At the DFT (PBE) level, GaN (+1.5% biaxial strain in the (0001) plane) shows a lowest optical phonon at the zone centre (negative if imaginary) of 137.9 cm⁻¹, a mean electronic relative permittivity of 6.167 and a long-wavelength refractive index (mean over directions) of 2.483. Experiment gives unstrained GaN (P63mc) an electronic permittivity of 5.5 and a refractive index of 2.32 (at 1550 nm). At the DFT (PBEsol) level, WNbSi2 (space group Immm) shows a transverse speed of sound in a polycrystal of 2.898 km/s and an elastic Debye temperature of 393.9 K. At the r2SCAN meta-GGA level, HgTe (space group P3_221) (+2% biaxial strain in the (0001) plane) shows a calculated smallest direct gap of 1.275 eV. As measured, unstrained HgTe (F-43m) has a band gap of 0 eV (a semimetal, at an unstated temperature). According to DFT (PBEsol), HfNbN2 (space group P4/mmm) (+1% uniaxial strain along [100]) has a lattice constant c of 4.437 Å, a density of 11.36 g/cm³, a mean distance to the nearest neighbour of 2.218 Å, a shortest distance from Hf to its first shell of neighbours of 2.218 Å, a longest distance from Hf to its first shell of neighbours of 2.221 Å and a mean transverse strain of -0.350 %. At the DFT-LDA level, Co3Ir (space group P4/mmm) (on the lattice of Co3Cu) shows a density of states within about 0.2 eV of the Fermi level of 1.310 states/eV per atom, a mean Fermi velocity of 3.092 10⁵ m/s, a spin polarisation near the Fermi level of -17.44 % and a largest spin moment on one atom of 1.616 μB. At the DFT (PBE) level, In3AlP4 (space group Amm2) shows a density of 4.127 g/cm³, a mean distance to the nearest neighbour of 2.480 Å, a lattice constant a of 4.130 Å, a lattice constant b of 8.261 Å, a lattice constant c of 11.68 Å and a mean distance from the P site to its 4 nearest neighbours of 2.531 Å. At the SCAN level, Al2NI (space group P-6m2) shows a calculated band gap of 0.00 eV. According to DFT-LDA, M-YTaO4 (space group C2/c) has a formation energy of -3.85 eV/atom. When YTaO4 (C2/c) is measured, the formation enthalpy is -2067 kJ/mol (powder, 298 K, oxide melt solution calorimetry). According to DFT (PBEsol), Zr3N4 (space group Fd-3m) has a volume of 13.4 Å³/atom. In experiments on Zr3N4 (I-43d), the volume is 10.94 Å³/atom (diffraction). According to rSCAN, Ga2Al3Sb5 (space group Imm2) has a hole mass (harmonic mean over directions) of 0.143 m_e. According to r2SCAN meta-GGA, filled skutterudite LaRu4P12 (-0.5% uniaxial strain along [001]) has a density of states within about 0.4 eV of the Fermi level of 0.204 states/eV per atom, an energy relative to the unstrained cell of 0.313 meV/atom and a uniaxial stress, positive in tension of -1.317 GPa. According to MACE-MPA-0 (machine-learned potential), Ru2PtCoSi4 (space group Pm) has a lowest optical phonon at the zone centre (negative if imaginary) of 96.02 cm⁻¹.